Ti3Nb3C4N2 [P4mm]; PET-OMAD-S (machine-learned potential) (remark: without LO-TO splitting); highest-frequency Γ mode without LO–TO splitting 675 cm^-1
Br1 O4 Sb3 [P4/mmm, #123]; MACE-MPA-0 (machine-learned potential) (remark: without LO-TO splitting); highest-frequency Γ mode without LO–TO splitting 490 cm^-1
cesium carbide CsC [P$\bar{6}$2m, #189]; PBEsol (remark: without LO-TO splitting); highest-frequency Γ mode without LO–TO splitting 1836 cm^-1
cadmium mercury zinc sulfide CdHg$_3$ZnS$_5$ [R3m, #160], at 1 GPa; r2SCAN (remark: without LO-TO splitting); highest-frequency Γ mode without LO–TO splitting 328 cm^-1
erbium iridium silicide ErIrSi$_3$ [I4mm, #107]; SevenNet-0 (machine-learned potential) (remark: without LO-TO splitting); highest-frequency Γ mode without LO–TO splitting 391 cm^-1
TaZr$_2$Mn intermetallic [Immm, #71], fixed TaNb$_2$Mn cell; r2SCAN (remark: without LO-TO splitting); highest-frequency Γ mode without LO–TO splitting 287 cm^-1
double perovskite Rb$_2$NaInF$_6$; WC (remark: without LO-TO splitting); highest-frequency Γ mode without LO–TO splitting 510 cm^-1
Cd4ZnSeTe4 [I-4m2], -1.5% biaxial strain in the (001) plane; PBEsol (remark: without LO-TO splitting); highest-frequency Γ mode without LO–TO splitting 187 cm^-1
C2 N2 Ta1 Zr3 [R$\bar{3}$m, #166], +3% biaxial (0001) strain at constant perpendicular cell length; PBEsol (remark: without LO-TO splitting); highest-frequency Γ mode without LO–TO splitting 614 cm^-1
Ga5 P1 Sb4 [I$\bar{4}$, #82]; PET-OMat-S+D3(BJ) (machine-learned potential) (remark: without LO-TO splitting); highest-frequency Γ mode without LO–TO splitting 335 cm^-1
Nb1 Se3 Te1 W1 [P3m1, #156]; r²SCAN+D3(BJ) (remark: without LO-TO splitting); highest-frequency Γ mode without LO–TO splitting 301 cm^-1
S1 Se4 Sn2 Te3 Ti2 [P1, #1], under +2.4% shear between [010] and [001]; PBEsol (remark: without LO-TO splitting); highest-frequency Γ mode without LO–TO splitting 408 cm^-1
ScPd2Cu [P4/mmm]; HSE06 (remark: without LO-TO splitting); highest-frequency Γ mode without LO–TO splitting 221 cm^-1
Mg3HgTe4 [P-43m]; rev-vdW-DF2 (remark: without LO-TO splitting); highest-frequency Γ mode without LO–TO splitting 262 cm^-1
hexagonal Ga2S3 [P61], +2% biaxial strain in the (0001) plane, other dimensions held; PBEsol (remark: without LO-TO splitting); highest-frequency Γ mode without LO–TO splitting 391 cm^-1; vs lab value: unstrained Ga2S3 (Cc): highest zone-centre phonon 411 cm⁻¹ (powder, infrared spectroscopy)
MnAu$_5$ intermetallic [P$\bar{6}$2m, #189]; HSE06 (remark: without LO-TO splitting); highest-frequency Γ mode without LO–TO splitting 162 cm^-1
CdAlPSe [R3m], on the lattice of CdAlAsSe; PBEsol (remark: without LO-TO splitting); highest-frequency Γ mode without LO–TO splitting 363 cm^-1
cubic perovskite BaFeO$_3$; rVV10+U (remark: without LO-TO splitting); highest-frequency Γ mode without LO–TO splitting 420 cm^-1
barium lead nitride BaPb$_2$N$_2$ [P$\bar{3}$m1, #164], fixed BaCd$_2$N$_2$ cell; r2SCAN (remark: without LO-TO splitting); highest-frequency Γ mode without LO–TO splitting 450 cm^-1
hafnium zirconium cobalt arsenide HfZrCo$_2$As$_2$ [P$\bar{4}$m2, #115], fixed HfZrIr$_2$As$_2$ cell; PBEsol (remark: without LO-TO splitting); highest-frequency Γ mode without LO–TO splitting 213 cm^-1
Mn1 O3 Si1 [R$\bar{3}$, #148], +1.6% biaxial (0001) strain at constant perpendicular cell length; rigid-ion Morse (force field) (remark: without LO-TO splitting); highest-frequency Γ mode without LO–TO splitting 882 cm^-1
strontium bismuth oxide SrBi$_2$O$_4$ [R$\bar{3}$m, #166], ε_[11$\bar{2}$0] = +3%, uniaxial; rVV10 (remark: without LO-TO splitting); highest-frequency Γ mode without LO–TO splitting 638 cm^-1
Al4 As3 In2 P3 [P3m1, #156]; PET-OMAD-S (machine-learned potential) (remark: without LO-TO splitting); highest-frequency Γ mode without LO–TO splitting 441 cm^-1
magnesium zinc selenide MgZn$_3$Se$_4$ [Pm, #6]; PBEsol (remark: without LO-TO splitting); highest-frequency Γ mode without LO–TO splitting 300 cm^-1
calcium germanide CaGe [Cmcm, #63]; PBEsol (remark: without LO-TO splitting); highest-frequency Γ mode without LO–TO splitting 222 cm^-1
Nb3W2Mo [P2/m], +2.25% uniaxial strain along [001]; HSE06 (remark: without LO-TO splitting); highest-frequency Γ mode without LO–TO splitting 246 cm^-1
N1 S1 Sc2 [R3m, #160]; PET-OMat-S (machine-learned potential) (remark: without LO-TO splitting); highest-frequency Γ mode without LO–TO splitting 438 cm^-1
PtTe5 [P2/m]; PBEsol (remark: without LO-TO splitting); highest-frequency Γ mode without LO–TO splitting 165 cm^-1
C1 N2 Zn1 [I$\bar{4}$2d, #122]; HSE06 (remark: without LO-TO splitting); highest-frequency Γ mode without LO–TO splitting 2133 cm^-1
cobalt aluminum germanide CoAlGe [P4/nmm, #129], biaxial ε$_∥$ = +1%, (110) plane; HSE06 (remark: without LO-TO splitting); highest-frequency Γ mode without LO–TO splitting 357 cm^-1
ScZrInGa intermetallic [P4mm, #99]; PBEsol (remark: without LO-TO splitting); highest-frequency Γ mode without LO–TO splitting 229 cm^-1
potassium indium gallium sulfide K$_2$InGaS$_4$ [I$\bar{4}$, #82]; MACE-MPA-0 (machine-learned potential) (remark: without LO-TO splitting); highest-frequency Γ mode without LO–TO splitting 326 cm^-1